First-principles data

Pa2Ti in R-3m by DFT (PBE) -> D_calc 12.61 g/cm^3, energy above the convex hull of competing phases 60 meV/atom, cohesive energy (E_coh) 6.33 eV/atom, DOS(E_F) 2.10 per eV per atom
monoclinic RbAuI3 in C2/m by DFT (PBE) -> net spin moment 0.00 μ_B/atom
BaBeSi2O6 in P1 by r2SCAN meta-GGA -> D_calc 4.06 g/cm^3, energy above the convex hull of competing phases 68 meV/atom, cohesive energy (E_coh) 6.32 eV/atom
CsTaN2 in I-42d by r2SCAN meta-GGA -> net spin moment 0.00 μ_B/atom
monoclinic SrSiOS2 in P2_1/c by HSE06 hybrid DFT -> calculated energy band gap 5.03 eV
tetragonal TlIn3Se4 in I422 by r2SCAN meta-GGA -> average volume per atom 28.6 Å³ per atom
rhombohedral CaY2Te4 in R-3m by r²SCAN+rVV10 -> average volume per atom 33.8 Å³ per atom
trigonal RaThBr6 in P-31c by HSE06 hybrid DFT -> calculated energy band gap 5.46 eV
trigonal Mn5Cl8 in P-3m1 by r²SCAN+U+rVV10 -> net spin moment 0.38 μ_B/atom
rhombohedral Mg2AlCr3O8 in R-3m by HSE06 hybrid DFT -> largest atom-resolved magnetic moment 2.45 μ_B, J_s 0.00 T, lowest energy among non-FM spin configurations, referenced to FM -24 meV per magnetic atom
tetragonal sodium magnesium fluoride in P4/mbm by r2SCAN meta-GGA -> formation energy per atom -3.49 eV/atom; vs observed: NaMgF3 (Pnma): formation enthalpy = -3.527 eV/atom (powder, 298 K, precipitation calorimetry)
cubic Tc2AlSi in Fm-3m by r2SCAN meta-GGA -> average volume per atom 13.2 Å³ per atom
hexagonal TmIr3B3 in P6_3/m by DFT (PBE) -> average volume per atom 12.9 Å³ per atom
trigonal titanium dioxide in P-31m, spin polarisation off by r²SCAN+U -> formation energy per atom -3.21 eV/atom; vs observed: TiO2 (rutile, P42/mnm): formation enthalpy = -944 kJ/mol (298 K)
rhombohedral SrNi3O6 in R-3c by r²SCAN+U -> D_calc 4.79 g/cm^3, energy above the convex hull of competing phases 20 meV/atom
orthorhombic K3GaAs2 in Ibam by rev-vdW-DF2 -> average volume per atom 31.4 Å³ per atom